First-principles data

Crystal, Space group, System, experiment, Theory, Computed smallest direct gap [eV]
monoclinic In2AlBP4, Cm, -, -, mBJ, 0.873
trigonal ordered Ge0.25Si0.75C, P3m1, using the SnSi3C4 cell parameters, -, TASK, 4.113
GaN (gallium nitride), -, -, band gap = 3.4 eV (2H), GW (G₀W₀@PBE), 2.800
LuYAl2O6, I-42m, -, -, PBE0, 6.218
trigonal Ga2Al4PAs5, P3m1, sheared by +1.2% between the [0001] and [1-100] axes, -, HSE06@PBE, 1.799
alpha-magnesium sulfate, -, -, -, rev-vdW-DF2, 5.807
hexagonal ordered W0.5Mo0.5S2, P-6m2, at 1.5 GPa, "W0.5Mo0.5S2 (alloy, 2H, P63/mmc) at ambient pressure: smallest direct gap = 1.94 eV (80 K, reflectance spectroscopy)", PBE+D3(BJ), 1.581
GeSi5N8, Pm, -, -, LDA, 4.219
trigonal ordered Na1.5Li1.5Sb, P3m1, -, -, GW (G₀W₀@PBE), 1.549
cubic ordered Sn0.5Si0.5O2, F-43m, -, -, PBE, 2.651
tetragonal KNbO3 (potassium niobate), P4mm, "under uniaxial strain of -2.25% in the [110] direction, other dimensions fixed", -, WC, 2.294
trigonal ordered Ti0.5Zr0.5S2, P3m1, +0.75% [11-20] uniaxial strain, -, HSE06, 1.134
hexagonal Na2Be3S4, P-6m2, (0001)-plane biaxial strain: +2.4%, -, GW (G₀W₀@PBEsol), 4.163
trigonal HfSSe, P3m1, sheared by +2.25% between the [1-100] and [0001] axes, -, GW (G₀W₀@PBE), 2.348
orthorhombic ordered Hf0.25Ti0.75O2, Immm, (001)-plane biaxial strain: +2.25%, -, HSE06, 3.599
trigonal PbSiC2, P3m1, -, -, LDA, 1.740
AlCl3 (aluminum chloride), -, "2D sheet, under an in-plane biaxial strain of +3%", -, HSE06@PBE, 6.783
W3MoS2Se6, Pm, -, -, GFN1-xTB (tight binding), 1.502
tetragonal Pb3Ti2SnO9, P4mm, (001)-plane biaxial strain: -1.5%, -, HSE06, 3.766
ScYSi2O7, C2, -, -, HSE06, 6.684
γ-aluminum hydride, -, (010)-plane biaxial strain: -1.5%, "unstrained AlH3 (R-3c): optical gap = 3.72 eV (powder, UV-vis diffuse reflectance absorption edge)", HSE06@PBE, 4.573
rock-salt RbBr, Fm-3m, -, "band gap = 7.2 eV (rock salt, mostly low-temperature values)", PBE, 4.185
TiCl4, P2/c, -, -, optB88-vdW, 2.333
orthorhombic Ga2AlAs3, Imm2, (001)-plane biaxial strain: +4.5%, -, HSE06@PBE, 0.911